Computed values

We ran r²SCAN on Cl6FrRu (R-3, No. 148) (remark: not the ground state) and found that its enthalpy of formation is -1.11 eV per atom.

We ran r²SCAN on La2CuZnSi2 (P-6m2) and found that its enthalpy of formation is -0.69 eV per atom.

We ran GGA-PBEsol on BaBrLuO6 (P312, No. 149) and found that its enthalpy of formation is -1.54 eV per atom.

When BInN2 (P-4m2, No. 115) is calculated with GGA-PBEsol, the atomic volume is 9.9 Å³ per atom.

We ran r²SCAN on MgNb2Ru3 (P4/mmm, No. 123) (remark: doubtful: the average over energy may be far from the value at the Fermi level itself, and can even change the other way) and found that its electronic DOS in a window of about ±0.2 eV centered on the Fermi energy is 0.386 states/eV per atom.

When CdHgMg2Te6Zn2 (P2, No. 3) is calculated with AM05, the electron band mass is 0.06 mₑ.

When K3SSc3Se2Te3 (Cm, No. 8) (-0.8% uniaxial deformation along [100]) is calculated with r²SCAN, the atomic volume is 28.5 Å³ per atom.

When ordered In0.25Al0.75Sb (Pmm2, No. 25) is calculated with GGA-PBEsol (remark: without LO-TO splitting), the maximum zone-center phonon frequency (no LO-TO splitting) is 324 1/cm.

When Al3AsNP (P3m1, No. 156) is calculated with HSE, the atomic volume is 17.5 Å³ per atom.

We ran GGA-PBEsol on ordered NbGa0.5Al1.5 (R-3m, No. 166) (P = 6 GPa) and found that its atomic volume is 14.9 Å³ per atom.

When anatase titanium(IV) oxide (I41/amd, No. 141) is calculated with PET-OMat-S+D3(BJ) (machine-learned potential), the atomic volume is 11.5 Å³ per atom. Measurements on TiO2 (I41/amd) find a volume of 11.36 Å³/atom (diffraction).

When ordered Bi2Te0.75S2.25 (Pm, No. 6) is calculated with PET-OMAD-S+D3(BJ) (machine-learned potential), the atomic volume is 25.0 Å³ per atom.

We ran vdW-DF2 on Ir4NiSi2 (R-3m, No. 166) ((0001) plane strained biaxially by +1.5%) and found that its electronic DOS in a window of about ±0.2 eV centered on the Fermi energy is 0.605 states/eV per atom.

When Cr7Mn (I4/mmm, No. 139) is calculated with LDA (remark: doubtful: the run may have ended in a false, metastable or unconverged electronic or spin state), the electronic DOS in a window of about ±0.2 eV centered on the Fermi energy is 1.204 states/eV per atom and the maximum local spin moment is 0.000 μ_B.

We ran LDA on In3N2PSc6 (C2/m, No. 12) and found that its electronic DOS in a window of about ±0.4 eV centered on the Fermi energy is 0.488 states/eV per atom.

We ran rev-vdW-DF2 on CaPt2SnTi (I-4m2, No. 119) and found that its lowest Γ-point phonon frequency excluding acoustic modes (imaginary reported as negative) is 68.96 1/cm.

When tetragonal strontium hafnium oxide (I4/mcm, No. 140) ((001) plane strained biaxially by +1%) is calculated with r²SCAN, the strain energy is 2.678 meV atom⁻¹ and the direction-averaged in-plane stress σ_ip (positive for tension) is 3.087 GPa.

When tetragonal silicon(IV) sulfide (I-42d, No. 122) ((001) plane strained biaxially by +1.6%) is calculated with HSE, the calculated E_gap is 4.33 eV.

We ran LDA on hafnium(IV) selenide (R-3m, No. 166) and found that its calculated minimum direct energy gap is 1.308 eV. In experiments on HfSe2 (1T, P-3m1), the smallest direct gap is 2.02 eV (reflectivity).

We ran GGA-PBEsol on Pb3CdS2Se2 (R3m) (+3.6% shear strain between [11-20] and [1-100]) (remark: without LO-TO splitting) and found that its maximum zone-center phonon frequency (no LO-TO splitting) is 231 1/cm.

When zircon-type lutetium(III) phosphate (+3% uniaxial deformation along [001]) is calculated with HSE06+BSE (remark: doubtful), the E_b (lowest direct exciton) is 1.858 eV, the excitation energy of the lowest-lying bright excitonic state is 6.030 eV and the refractive index at 589 nm including excitonic effects is 1.872. Experiment gives unstrained LuPO4 (I41/amd) a refractive index of 1.855 (at 589 nm, along c).

When BiTaSe4 (I41/a) is calculated with GGA-PBEsol, the calculated minimum direct energy gap is 0.537 eV.

We ran GGA-PBEsol on AlAsGaSb (R3m, No. 160) and found that its bulk modulus K is 58 GPa.

When Al2Ir (Pmmm, No. 47) is calculated with HSE, the electronic DOS in a window of about ±0.2 eV centered on the Fermi energy is 0.240 states/eV per atom.

When Cu2P2Zr (P-3m1, No. 164) is calculated with TPSS (remark: doubtful: it includes the strain energy of another functional's geometry), the enthalpy of formation is -0.65 eV per atom.

When AgCu4La (F-43m, No. 216) is calculated with vdW-DF3-opt1, the electronic DOS in a window of about ±0.2 eV centered on the Fermi energy is 0.506 states/eV per atom.

When PtCd2In (P4/mmm) is calculated with GGA-PBEsol, the mass density is 11.95 g/cm3, the avg. NN distance r_NN is 2.919 Å, the cell parameter a is 4.129 Å, the lattice constant c is 4.358 Å and the Cd-site bond length averaged over the 12 nearest neighbours is 2.974 Å.

We ran r²SCAN+rVV10 on Mo3PtS7Te (P3m1, No. 156) and found that its electronic DOS in a window of about ±0.4 eV centered on the Fermi energy is 0.244 states/eV per atom.

When As2Be2LiNa (P-3m1, No. 164) (with the lattice vectors of NaLiBe2P2) is calculated with HSE12s, the calculated minimum direct energy gap is 2.546 eV.

When BaCaCs2Se4Zn (Cm, No. 8) ((010) plane strained biaxially by +2%) is calculated with GGA-PBEsol, the calculated E_gap is 1.62 eV.

When B3GaN4 (P3m1) is calculated with HISS, the calculated minimum direct energy gap is 5.653 eV.

We ran r²SCAN+D3(BJ) on HfSe2SnTe2 (P-3m1, No. 164) and found that its lowest Γ-point phonon frequency excluding acoustic modes (imaginary reported as negative) is 21.65 1/cm.